Computed values

Li$_2$GeS$_3$ [Cmc2$_1$] | HSE06 | theoretical least direct gap: 3.69 eV
Hf$_3$SnO$_8$ [P1] | HSE06 | theoretical least direct gap: 5.37 eV | theoretical band gap with spin-orbit coupling: 5.34 eV
monoclinic AlNbO4 [C2/m] | r²SCAN | theoretical least direct gap: 4.27 eV
chalcopyrite ZnSnAs$_2$ | HSE06 | theoretical least direct gap: 0.70 eV | theoretical band gap with spin-orbit coupling: 0.58 eV; vs observed: band gap = 0.65 eV, band gap = 0.59 eV (single crystal)